Within HSE03, TlSe-type In0.5Ga0.5Se (initial structure: P4/ncc) is found to have an electronic density of states near the Fermi level (within about 0.4 eV) of 0.118 states/eV per atom.
Ir3Ca5S12 (P-62m, hexagonal) (uniaxially strained by +1.6% along [1-100]) was studied in HSE06, where its cell volume per atom equals 20.2 Å³ per atom.
Li2O (Pnma) (-0.75% uniaxial strain along [001]) was studied in rigid-ion Morse (force field), where its cell volume per atom equals 7.7 Å³ per atom. In experiments on unstrained Li2O (Fm-3m), the volume is 8.23 Å³/atom (diffraction).
V3Cr5 (P4/mmm) (+1% biaxial strain in the (110) plane) was studied in optB86b-vdW, where its theoretical band gap equals 0.00 eV.
Within PBEsol, VTaO4 (Pmc21, orthorhombic) is found to have a ΔEf of -2.55 eV per atom.
Within PBEsol, CuSc3 (Cmcm, orthorhombic) is found to have a cell volume per atom of 20.4 Å³ per atom.
V2NiCoSb4 (P-3m1, trigonal) (-0.75% (0001) biaxial strain) was studied in PET-OMAD-S (machine-learned potential), where its cell volume per atom equals 17.6 Å³ per atom.
Within PBEsol, ScPb2TaO6 (I4/m) (at 6 GPa) is found to have a theoretical minimum vertical band gap of 2.330 eV.
GaPtV (P63/mmc, hexagonal) was studied in HSE06 (remark: not the ground state; doubtful), where its electronic density of states near the Fermi level (within about 0.2 eV) equals 0.585 states/eV per atom.
BiLiCa (P63/mmc, hexagonal) was studied in rev-vdW-DF2, where its GH equals 26.30 GPa, its Young's modulus (Voigt–Reuss–Hill average) equals 62.22 GPa, its single-crystal elastic constant C11 equals 79.42 GPa, its single-crystal elastic constant C12 equals 16.19 GPa, its single-crystal elastic constant C13 equals 18.82 GPa and its single-crystal elastic constant C33 equals 40.69 GPa.
Within AM05+SOC, FePdNi (C2/m) is found to have an electronic density of states near the Fermi level (within about 0.2 eV) of 0.784 states/eV per atom, a largest on-site spin moment of 2.886 Bohr magnetons and a highest atom-resolved orbital moment mL in absolute value of 0.059 Bohr magnetons.
W2CoPt2Ni (P4mm) was studied in r2SCAN, where its electronic density of states near the Fermi level (within about 0.2 eV) equals 0.668 states/eV per atom, its DOS spin polarization near EF equals -19.05 %, its GH equals 125.8 GPa, its Young's modulus (Voigt–Reuss–Hill average) equals 325.1 GPa, its single-crystal elastic constant C11 equals 499.1 GPa and its single-crystal elastic constant C12 equals 61.49 GPa.
rhombohedral GaF3 was studied in mBJ, where its CBM effective mass equals 0.62 m_e.
WV2CrN4 (P-6m2, hexagonal) (uniaxially strained by -1.5% along [0001]) was studied in SOGGA, where its cell volume per atom equals 8.6 Å³ per atom.
CdSnSSe (P2/m, monoclinic) was studied in AM05 (remark: doubtful: it includes the strain energy of another functional's geometry), where its ΔEf equals -0.40 eV per atom.
Within PBEsol, FeLuNO (P4/mmm, tetragonal) is found to have a ΔEf of -1.43 eV per atom.
Within PBEsol, V3WO8 (P2/m, monoclinic) is found to have a minimum first-shell coordination distance d_min of W of 1.915 Å and a first-shell W bond distance (max.) of 2.003 Å.
Within r2SCAN, CuLaSrS3 (Cmcm, orthorhombic) (uniaxially strained by +1.6% along [010]) is found to have an elastic strain energy of 0.891 meV atom⁻¹ and a uniaxial stress (+ tensile, − compressive) of 0.845 GPa.
Within PBEsol+D3(BJ), Ga2ZnS4 (Fd-3m, cubic) is found to have an orientationally averaged effective hole mass (harmonic average) of 0.685 m_e.
Within WC, VS (Pnma, orthorhombic) is found to have an electronic density of states near the Fermi level (within about 0.2 eV) of 0.943 states/eV per atom.
Within LC-ωPBE, wolframite-type MoMnO4 (-2.25% (001) biaxial strain) is found to have a largest on-site spin moment of 4.517 Bohr magnetons.
Within WC, Rh2Cu2WTa (Imm2, orthorhombic) is found to have a theoretical band gap of 0.00 eV.
Within MS2, AlB3N4 (Amm2) is found to have a theoretical band gap of 5.14 eV.
Within r2SCAN, NbPd2CoSi4 (Pm) is found to have a mass density of 7.051 g/cm3, a mean nearest-neighbour distance of 2.361 Å, an a-axis length of 5.519 Å, a b-axis length of 3.643 Å, a unit-cell edge length c of 5.683 Å and a lattice angle β of the conventional cell of 100.5 °.
Within HSE06+D3, hexaiodobenzene (C6I6) (remark: doubtful) is found to have an orientationally averaged effective hole mass (harmonic average) of 2.580 m_e.
In2Ca6O (Fm-3m, cubic) was studied in LDA (remark: doubtful: it includes the strain energy of another functional's geometry), where its ΔEf equals -0.98 eV per atom.
Ga12Cr (Im-3, cubic) was studied in PBEsol, where its electronic density of states near the Fermi level (within about 0.4 eV) equals 0.398 states/eV per atom.
GaAl6ScN8 (P3m1, trigonal) (uniaxially strained by +1.2% along [0001]) was studied in PBEsol, where its median optical excitation energy equals 7.703 eV, its elastic strain energy equals 1.369 meV atom⁻¹ and its uniaxial stress (+ tensile, − compressive) equals 3.476 GPa.
Within PET-OMAD-S (machine-learned potential), In2Al3N3P2 (R3m) is found to have a cell volume per atom of 15.8 Å³ per atom.
Within AM05, K3SeO4F (I4/mcm, tetragonal) is found to have a theoretical band gap of 4.27 eV.
ZnPdC4N4 (P42/mcm, tetragonal) (3 GPa) was studied in SCAN+rVV10, where its theoretical minimum vertical band gap equals 4.130 eV.
Within PET-OMat-S (machine-learned potential), Ir3PtAl4 (R-3m) (remark: without LO-TO splitting) is found to have a highest phonon wavenumber at q = 0 (without LO–TO splitting) of 326 cm-1.